Compound & Symmetry & Case & Functional & Remark & Result & expt. \\
\hline
Ga$_2$Mn$_2$Se$_5$ & P-3m1 & - & DFT-LDA & not the ground state & K$_0$ 44 GPa & - \\
Rh$_4$AgPt$_2$Ru & R-3m & - & MACE-MPA-0 (machine-learned potential) & - & lowest zone-center optical phonon frequency (negative if imaginary) -57.90 1/cm & - \\
CsCl-type lead selenide & - & - & DFT (PBEsol) & - & volume per atom 25.5 Å³/atom & PbSe (Fm-3m): volume 28.71 Å³/atom (diffraction) \\
MnAg$_2$Sr$_2$O$_2$Se$_2$ & I4/mmm & - & r2SCAN meta-GGA & - & c$_{13}$ 44.57 GPa; c$_{33}$ 91.06 GPa; c$_{44}$ 30.98 GPa; largest atomic spin magnetic moment 4.097 μ_B; Poisson's ratio (Voigt–Reuss–Hill average) 0.281; polycrystalline longitudinal sound velocity 4.343 km s⁻¹ & - \\
WVS2Se2 & P-6m2 & - & rVV10 & without LO-TO splitting & top zone-centre optical mode 385 1/cm & - \\
Ti$_7$HfO$_{16}$ & P1 & +2% strain along [001], no Poisson relaxation & r2SCAN meta-GGA & - & average nearest-neighbor distance 1.907 angstrom; distance from titanium to the closest atom in its first coordination shell 1.861 angstrom; maximum distance from Ti to its first-shell neighbors 2.134 angstrom & - \\
MgHg2Zn3Te6 & Pmm2 & at 2 GPa & DSH+SOC & - & theoretical electronic band gap 1.56 eV & - \\
Sr2HfPtO6 & Fm-3m & at 10 GPa & TASK & - & theoretical minimum direct band gap 2.644 eV & - \\
Ni$_2$PtRu$_3$ & Pmma & - & DFT (PBEsol) & - & E$_{form}$ 0.16 eV atom⁻¹ & - \\
Cu$_3$ScP$_2$ & P-3m1 & - & DFT (PBEsol) & - & c$_{33}$ 159.6 GPa; c$_{44}$ 40.20 GPa; Poisson's ratio (Voigt–Reuss–Hill average) 0.384; polycrystalline longitudinal sound velocity 5.410 km s⁻¹; shear sound speed (polycrystalline) 2.347 km s⁻¹; Debye temperature derived from elastic moduli 331.7 K & - \\
Al$_4$Co$_2$Mn & R-3m & - & revTPSS & - & theoretical electronic band gap 0.00 eV & - \\
CoV$_{11}$ & Immm & - & HSE06 hybrid DFT & - & theoretical electronic band gap 0.00 eV & - \\